First-principles data

compound & space group & case & functional & average volume per atom [A^3/atom] & measured \\
\hline
alpha-Li2O & - & - & DFT (PBE) & 8.2 & volume 8.22 Å³/atom (diffraction) \\
SrZnSi & P63/mmc & - & r2SCAN+rVV10 & 23.5 & - \\
Rb3BiO4 & P2/c & - & DFT (PBE) & 20.4 & - \\
barium gallium oxide BaGa2O4 & Cccm & - & r2SCAN meta-GGA & 16.0 & - \\
potassium lithium sulfide KLiS & P4/nmm & - & HSEsol & 20.9 & - \\
WTeO6 & R-3 & - & r2SCAN meta-GGA & 12.2 & - \\
ordered CsAu2Sb0.5P0.5 & I-4m2 & - & HSE06 hybrid DFT & 41.7 & - \\
Mg-Pt-Ga compound MgPtGa & F-43m & - & r2SCAN meta-GGA & 18.5 & - \\
Hf2V3Zn & P63/mmc & - & r2SCAN meta-GGA & 16.5 & - \\
ordered MgSe0.2S0.8 & R3m & - & r2SCANh & 18.1 & - \\
EuSiH2 & Pnma & - & r2SCAN meta-GGA & 13.8 & - \\
CsNbBr3Cl3 & R3m & - & HSEsol & 36.3 & - \\
lanthanum cobalt silicide LaCo5Si3 & Cmcm & - & r2SCAN meta-GGA & 13.9 & - \\
As2Se2S & Cm & - & HSE06+D3 & 23.3 & - \\
nickel zirconium sulfide Ni2ZrS4 & I4_1/a & - & r2SCAN meta-GGA & 16.4 & - \\
VSeCl & I-4m2 & - & r2SCAN meta-GGA & 21.9 & - \\
α-Bi2O3 & P21/c & no spin & r2SCAN meta-GGA & 16.7 & Bi2O3 (P21/c): volume 16.51 Å³/atom (diffraction) \\
orthorhombic perovskite CaTaO2N & - & - & DFT (PBE) & 12.4 & - \\
potassium bismuth gold oxide K2BiAuO4 & P-1 & - & r2SCAN meta-GGA & 19.5 & - \\
rhodium cadmium hydride RhCdH & P4/mmm & - & r2SCAN meta-GGA & 12.3 & - \\
Zr3SnH & Pm-3m & - & r2SCAN meta-GGA & 18.0 & - \\
Sc2HfTe3 & R-3 & - & r2SCAN meta-GGA & 24.7 & - \\
Ba2ClF3 & P4mm & - & r2SCAN+rVV10 & 20.9 & - \\
CsInBr2 & Cmcm & - & r2SCAN+rVV10 & 36.2 & - \\
La3Sb2Te4 & P21/m & no spin & r2SCAN meta-GGA & 31.9 & - \\
NaZrO(PO4) & C2/c & - & r2SCAN+rVV10 & 12.6 & - \\
lithium titanium sulfide Li2TiS3 & C2/m & - & DFT (PBE) & 16.5 & - \\
yttrium scandium germanide YScGe & Pnma & - & r2SCAN meta-GGA & 23.2 & - \\
sodium nickel cobalt oxide Na2NiCoO4 & P-1 & - & r2SCAN meta-GGA & 9.5 & - \\
Pd-Zn compound Pd3Zn4 & R-3 & - & r2SCAN meta-GGA & 14.0 & - \\
cesium nickel bromide Cs2NiBr6 & Fm-3m & - & DFT (PBE) & 36.1 & - \\
Mg-Cu-Ga compound MgCuGa & Pnma & - & r2SCAN meta-GGA & 15.8 & - \\